First-principles data

r²SCAN+U predicts that CaCu3Al2Os2O12 [Pn-3, #201] (spin polarization neglected) has a bulk modulus of 229 GPa. r2SCAN gives Rb8Sr6Lu6SnTe7O42 [R-3, #148] a bulk modulus of 144 GPa. PBEsol predicts that L12 Ni3Pd [Pm-3m] has a bulk modulus of 219 GPa. r2SCAN predicts that Ti6V6N11 [C2/m, #12] has a bulk modulus of 230 GPa. r2SCAN predicts that Co4B2H [I-42m] has a bulk modulus of 264 GPa. r2SCAN gives MnAs2 [Pnnm, #58] a bulk modulus of 72 GPa. r2SCAN gives MnFeCo [Cmcm, #63] a bulk modulus of 145 GPa. r²SCAN+rVV10 gives CaAs [P-62m, #189] a bulk modulus of 52 GPa. r2SCAN gives ThAg2P2 [P-3m1, #164] a bulk modulus of 97 GPa. r2SCAN predicts that Fe2Pd3Si [P4/mmm, #123] has a bulk modulus of 170 GPa. r²SCAN+rVV10 predicts that Al2TeSe [P63mc] has a bulk modulus of 28 GPa. r2SCAN gives Mg3GePo4 [Pm-3m, #221] a bulk modulus of 45 GPa. r2SCAN predicts that Mg2NiSn [P63/mmc] has a bulk modulus of 77 GPa. r2SCAN gives VTc [Pm-3m, #221] a bulk modulus of 273 GPa. r²SCAN+U predicts that VO2(M1) [P21/c] has a bulk modulus of 197 GPa. Measurements on VO2 (P21/c) find a bulk modulus of 213 GPa (monoclinic M1, 300 K, high-pressure powder XRD). r²SCAN+U predicts that CsVF3 [R-3m, #166] has a bulk modulus of 55 GPa. r²SCAN+U predicts that SrFeVO5 [C2/c, #15] has a bulk modulus of 102 GPa. r2SCAN gives ZrTiVMn2Ni [Cm, #8] a bulk modulus of 109 GPa. r2SCAN predicts that Co2PdZn2 [I4/mmm, #139] has a bulk modulus of 160 GPa. r²SCAN+rVV10 predicts that LaRuSi [P4/nmm, #129] has a bulk modulus of 77 GPa. r²SCAN+U gives Ni2PdF6 [P42/mnm, #136] a bulk modulus of 115 GPa. r²SCAN+rVV10 predicts that RbNaMn2P2 [P4/nmm] has a bulk modulus of 33 GPa. r2SCAN gives WMn2 [P63/mmc, #194] a bulk modulus of 157 GPa. r2SCAN predicts that Ta6MnCo9Si2 [P-3m1, #164] has a bulk modulus of 253 GPa. r2SCAN gives Mn2Ni3Ga [C2/m, #12] a bulk modulus of 161 GPa. r2SCAN gives Fe18Al20Ge [P2/m, #10] a bulk modulus of 109 GPa. r²SCAN+rVV10 predicts that Ni4Pd [I4/mmm, #139] has a bulk modulus of 217 GPa. r2SCAN predicts that NbFe4Al7 [P4/mmm] has a bulk modulus of 136 GPa. r²SCAN+U gives MnTiO4 [Pmn21] a bulk modulus of 237 GPa. PBEsol gives TiVAl4 [I41md, #109] a bulk modulus of 123 GPa. r2SCAN predicts that BeAl2O4 [Fd-3m] has a bulk modulus of 228 GPa. In experiments on BeAl2O4 (Pnma), the bulk modulus is 242 GPa (high-pressure X-ray diffraction). r2SCAN gives C14 TaMn2 a bulk modulus of 119 GPa.